{"formula": "In3GaSe3S", "sg": "P3m1", "case": "applied [1-100]–[0001] shear of +6.75%", "xc": "r²SCAN+D3(BJ)", "calculated bandgap energy [eV]": 0.91}
{"formula": "yttrium borate", "sg": "Pm-3m", "xc": "DFT (PBEsol)", "hole effective mass (harmonic mean over directions) [m_e]": 0.690}
{"formula": "CdGe2I6", "sg": "P-3m1", "case": "+0.75% shear strain between [11-20] and [1-100]", "xc": "rev-vdW-DF2", "hole effective mass (harmonic mean over directions) [m_e]": 1.164, "strain energy per atom [meV atom⁻¹]": 0.098, "shear stress [GPa]": 0.102}
{"formula": "In2Hf2O7", "sg": "C2/m", "xc": "DFT-LDA", "V/N [Å3/atom]": 14.5}
{"formula": "BaSr2Ti3O9", "sg": "P-3m1", "case": "+1.5% (0001) biaxial strain", "xc": "DFT (PBEsol)", "remark": "without LO-TO splitting", "highest phonon wavenumber at q = 0 (without LO–TO splitting) [cm-1]": 767}
{"formula": "NbW2MoS5Te3", "sg": "Pm", "case": "-2% biaxial strain in the (001) plane", "xc": "r²SCAN+D3(BJ)", "calculated bandgap energy [eV]": 0.00}
{"formula": "Li2Pt", "sg": "P63/mmc", "xc": "DFT (PBE)", "V/N [Å3/atom]": 14.0, "expt.": "Li2Pt (P6/mmm): volume = 13.46 Å³/atom (diffraction)"}
{"formula": "In2GaAlP4", "sg": "P3m1", "case": "P3m1 ordering, 10% unlike pairs", "xc": "DFT (PBE)", "relative energy vs. the P3m1 ordering with 20% heteroatomic pairs [meV atom⁻¹]": -0.279}
{"formula": "Ru5Rh", "sg": "Pmm2", "case": "[100] axis strained by +4.5%, remaining dimensions unchanged", "xc": "DFT (PBE)", "nearest-neighbor distance averaged over all atoms [Å]": 2.659, "distance from ruthenium to the closest atom in its first coordination shell [Å]": 2.646, "largest Ru–ligand distance in the first coordination shell [Å]": 2.845}
{"formula": "Sb4S3Te3", "sg": "C2/m", "case": "-2.4% uniaxial strain along [001]", "xc": "PBE+D3(BJ)", "calculated bandgap energy [eV]": 0.00}
{"formula": "chromium monophosphide", "sg": "P63/mmc", "case": "cell parameters taken from CrAs", "xc": "optB88-vdW", "magnetic moment per atom [μB per atom]": 1.26}
{"formula": "VNbCP", "sg": "R3m", "xc": "PET-OMAD-S (machine-learned potential)", "V/N [Å3/atom]": 12.3}
{"formula": "AlB2-type HfB2", "sg": "P6/mmm", "xc": "PET-OMat-S (machine-learned potential)", "minimum optical phonon frequency ω_min at the Γ point (imaginary modes negative) [cm-1]": 438.4}
{"formula": "Mg3ZnSi2O8", "sg": "Pmc21", "xc": "DFT (PBEsol)", "CBM effective mass [m_e]": 0.39}
{"formula": "monoclinic zirconium oxide", "xc": "PBE0@PBE", "calculated bandgap energy [eV]": 6.30, "expt.": "band gap = 5.5 eV"}
{"formula": "CuTaO3", "sg": "R-3c", "case": "under 4 GPa pressure", "xc": "DFT (PBE)", "calculated bandgap energy [eV]": 0.76, "expt.": "CuTaO3 (R-3c) at ambient pressure: band gap = 2.23 eV (powder, diffuse reflectance)"}
{"formula": "ordered GeS0.5Te0.5", "sg": "R-3m", "xc": "PET-OMat-S (machine-learned potential)", "V/N [Å3/atom]": 23.4}
{"formula": "ordered Ba0.5Sr0.5Pt5", "sg": "P6/mmm", "case": "-1% (0001) biaxial strain", "xc": "DFT (PBE)", "average DOS within approximately ±0.4 eV of the Fermi level [states/eV per atom]": 0.728, "strain energy per atom [meV atom⁻¹]": 2.978, "average in-plane normal stress (+ tensile, − compressive) [GPa]": -2.421}
{"formula": "La2PbTiO6", "sg": "R-3", "xc": "DFT (PBEsol)", "V/N [Å3/atom]": 14.7}
{"formula": "CaZnSSe", "sg": "P3m1", "xc": "DFT-LDA", "hole effective mass (harmonic mean over directions) [m_e]": 0.448}
{"formula": "Mo2Ir2NiSi4", "sg": "P3m1", "xc": "MACE-MPA-0 (machine-learned potential)", "minimum optical phonon frequency ω_min at the Γ point (imaginary modes negative) [cm-1]": 27.76}
{"formula": "thallium gallium telluride", "case": "2D sheet", "xc": "DFT (PBEsol)", "calculated bandgap energy [eV]": 0.66}
{"formula": "Mg6SeSTe4", "sg": "P3", "xc": "SevenNet-l3i5 (machine-learned potential)", "minimum optical phonon frequency ω_min at the Γ point (imaginary modes negative) [cm-1]": 48.70}
{"formula": "Cd3MgSn2O8", "sg": "Pm", "xc": "PBE0@PBE", "calculated bandgap energy [eV]": 3.13}